compound	space group	system	method	remark	result	experiment
Ca2Mn4N2AsP	Amm2, orthorhombic	-	PBEsol	not the ground state	ρ 5.612 g cm⁻³; mean nearest-neighbor separation 2.030 Å; a-axis lattice constant 6.871 Å; lattice constant b 3.604 Å; length of lattice vector c 10.37 Å; mean P–neighbor distance (6 nearest neighbors) 2.301 Å	-
RbTl2CO3F	P21/m	-	PBEsol	-	maximum zone-centre vibrational frequency of the computational cell 1398 cm-1	-
Zn3Ga	R-3m, rhombohedral	-	r²SCAN	-	bulk resistivity × MFP, basal plane 6.221 10⁻¹⁶ Ω m²; ρλ product along [001] 9.594 10⁻¹⁶ Ω m²	-
MgCdZn2Te2S2	P2, monoclinic	-	r²SCAN+D3(BJ)	-	E_form -0.84 eV atom⁻¹	-
Cs2NaIrF6	Fm-3m, cubic	-	PBEsol	-	E_form -2.30 eV atom⁻¹	-
cobalt phosphosulfide	Pmn21, orthorhombic	uniaxially strained by -2% along [100]	r²SCAN	without LO-TO splitting	highest Γ-point phonon frequency 472 cm-1	-
Cd8S2Te5Se	P1	-	SevenNet-l3i5 (machine-learned potential)	-	E_form -0.52 eV atom⁻¹	-
wurtzite silicon carbide	-	uniaxially strained by -0.8% along [1-100]	PBEsol+D3(BJ)	-	theoretical bandgap energy 2.08 eV	unstrained SiC (2H, P63mc): band gap 3.3 eV
Al2S2ClBr	Cm, monoclinic	(010) in-plane biaxial strain of +1.2%	HSE06+D3	without LO-TO splitting	highest Γ-point phonon frequency 574 cm-1	-
ZrTi2CdIn2	I4/mmm, tetragonal	-	PBEsol	without LO-TO splitting	highest Γ-point phonon frequency 249 cm-1	-
MgTe	F-43m	on the lattice of MnTe	r²SCAN	-	theoretical lowest direct band-gap energy E_dir 3.301 eV	unstrained MgTe (F-43m): band gap 3.5 eV (quoted in the Experimental column of Table 1)
CsLiS	P4/nmm	-	r²SCAN	doubtful	CBM effective mass 0.66 mₑ	-
Mg3Pt2In	P4/mmm	-	r²SCAN	-	ρ 9.008 g cm⁻³; mean nearest-neighbor separation 2.765 Å; a-axis lattice constant 3.019 Å; length of lattice vector c 11.69 Å; ⟨d_NN⟩ (Pt site, 14-fold coordination) 2.962 Å	-
ordered Sr0.5Ca0.5F2	P4/mmm, tetragonal	-	HSE06	-	theoretical bandgap energy 9.06 eV	-
delta′-NbN	P63/mmc	+1.6% uniaxial strain along [0001], other dimensions held	PBEsol	without LO-TO splitting	highest Γ-point phonon frequency 639 cm-1	-
Cs2YbCl4	I4/mmm, tetragonal	(001) in-plane biaxial strain of +0.75%	TASK	4f levels left out	theoretical lowest direct band-gap energy E_dir 7.827 eV	-